{"formula": "RuIr", "sg": "P-6m2", "xc": "SevenNet-l3i5 (machine-learned potential)", "formation enthalpy [eV/atom]": -0.03}
{"formula": "orthorhombic In₂AlPSb₂", "sg": "#44", "xc": "DFT (PBE)", "formation enthalpy [eV/atom]": -0.17}
{"formula": "TaNbS4", "sg": "P-3m1", "xc": "DFT-LDA", "remark": "doubtful: it includes the strain energy of another functional's geometry", "formation enthalpy [eV/atom]": -1.22}
{"formula": "trigonal Hf₂TiN₃", "sg": "#164", "xc": "revPBE", "remark": "doubtful: it includes the strain energy of another functional's geometry", "formation enthalpy [eV/atom]": -1.55}
{"formula": "rhombohedral lanthanum(III) selenide", "sg": "#166", "xc": "PET-OMat-S+D3(BJ) (machine-learned potential)", "formation enthalpy [eV/atom]": -1.89, "experimental value": "La2Se3 (I-43d): formation enthalpy -933.5 kJ/mol"}
{"formula": "orthorhombic TiC₂O₆", "sg": "#21", "xc": "SevenNet-0 (machine-learned potential)", "formation enthalpy [eV/atom]": -1.58}
{"formula": "tetragonal BaCu₂PBr", "sg": "#107", "xc": "PET-OMAD-S (machine-learned potential)", "formation enthalpy [eV/atom]": -0.77}
{"formula": "tetragonal CdZn₄O₅", "sg": "#119", "xc": "DFT (PBEsol)", "formation enthalpy [eV/atom]": -1.38}
{"formula": "As2Sb2S3Te3", "sg": "Cm", "xc": "PET-OMat-S+D3(BJ) (machine-learned potential)", "formation enthalpy [eV/atom]": -0.12}
{"formula": "rhombohedral PdCoOSe", "sg": "#160", "xc": "DFT (PBEsol)", "formation enthalpy [eV/atom]": -0.38}
{"formula": "MoTaSe2Te2", "sg": "P3m1", "xc": "PET-OMat-S (machine-learned potential)", "remark": "doubtful: it includes the strain energy of another functional's geometry", "formation enthalpy [eV/atom]": -0.50}
{"formula": "rutile-type ruthenium(IV) oxide", "xc": "DFT (PBEsol)", "formation enthalpy [eV/atom]": -1.16, "experimental value": "formation enthalpy -305 kJ/mol (tetragonal, 298 K)"}
{"formula": "InGaAl2Sb4", "sg": "P-4m2", "xc": "PET-MAD-S 1.6 (machine-learned potential)", "formation enthalpy [eV/atom]": -0.24}
{"formula": "YSc2GaN4", "sg": "R3m", "xc": "DFT (PBEsol)", "remark": "doubtful: it includes the strain energy of another functional's geometry", "formation enthalpy [eV/atom]": -1.49}
{"formula": "monoclinic ZrVS₄", "sg": "#7", "case": "in the ferromagnetic phase", "xc": "r2SCAN meta-GGA", "remark": "doubtful: it includes the strain energy of another functional's geometry", "formation enthalpy [eV/atom]": -1.20}
{"formula": "orthorhombic TaWSe₄", "sg": "#65", "xc": "DFT-LDA", "remark": "doubtful: it includes the strain energy of another functional's geometry", "formation enthalpy [eV/atom]": -0.29}
{"formula": "orthorhombic GeTiO₄", "sg": "#65", "xc": "SevenNet-l3i5+D3(BJ) (machine-learned potential)", "formation enthalpy [eV/atom]": -2.39}
{"formula": "trigonal GeSiCSn", "sg": "#156", "xc": "PET-MAD-S 1.6 (machine-learned potential)", "formation enthalpy [eV/atom]": 0.42}
{"formula": "hexagonal WMoSe₄", "sg": "#187", "xc": "r²SCAN+rVV10", "formation enthalpy [eV/atom]": -0.69}
{"formula": "tetragonal germanium difluoride", "sg": "#136", "xc": "DFT-LDA", "remark": "doubtful: it includes the strain energy of another functional's geometry", "formation enthalpy [eV/atom]": -2.08, "experimental value": "GeF2 (P212121): formation enthalpy -157.3 kcal/mol, or -2.274 eV/atom (single crystal, 298 K, fluorine bomb calorimetry)"}
{"formula": "ZrCoBi", "sg": "F-43m", "xc": "r2SCAN meta-GGA", "formation enthalpy [eV/atom]": -0.45}
{"formula": "Ti2VCN2", "sg": "P3m1", "xc": "DFT (PBEsol)", "remark": "doubtful: it includes the strain energy of another functional's geometry", "formation enthalpy [eV/atom]": -1.38}
{"formula": "MnP-type PdGe", "sg": "Pnma", "xc": "DFT (PBEsol)", "formation enthalpy [eV/atom]": -0.51}
{"formula": "Cu3Au-type PdAu₃", "xc": "WC", "remark": "doubtful: it includes the strain energy of another functional's geometry", "formation enthalpy [eV/atom]": -0.06, "experimental value": "PdAu3 (alloy, Fm-3m): formation enthalpy -32 kJ/mol, or -0.082 eV/atom (298 K, direct reaction calorimetry)"}
{"formula": "tetragonal CsNa₂Ni₂F₇", "sg": "#139", "xc": "PBE+U", "formation enthalpy [eV/atom]": -2.63}
{"formula": "orthorhombic tantala", "sg": "#59", "xc": "SevenNet-l3i5 (machine-learned potential)", "formation enthalpy [eV/atom]": -2.84, "experimental value": "Ta2O5 (phase not stated): formation enthalpy -486 kcal/mol (298 K)"}
{"formula": "monoclinic YGa₂AlAs₄", "sg": "#6", "xc": "DFT (PBEsol)", "formation enthalpy [eV/atom]": -0.40}
{"formula": "hexagonal Pt₆Ge₂Si", "sg": "#174", "xc": "r²SCAN+SOC", "remark": "doubtful: it includes the strain energy of another functional's geometry", "formation enthalpy [eV/atom]": -0.40}
{"formula": "FeNiSi4", "sg": "R-3m", "xc": "r²SCAN+rVV10", "formation enthalpy [eV/atom]": -0.30}
{"formula": "monoclinic Ti₃PtSi₄", "sg": "#6", "xc": "DFT (PBEsol)", "formation enthalpy [eV/atom]": -0.66}
{"formula": "orthorhombic HfNb₃Si₄", "sg": "#47", "xc": "DFT (PBEsol)", "formation enthalpy [eV/atom]": -0.44}
{"formula": "GaScO3", "sg": "Cm", "xc": "r²SCAN+D3(BJ)", "formation enthalpy [eV/atom]": -2.90}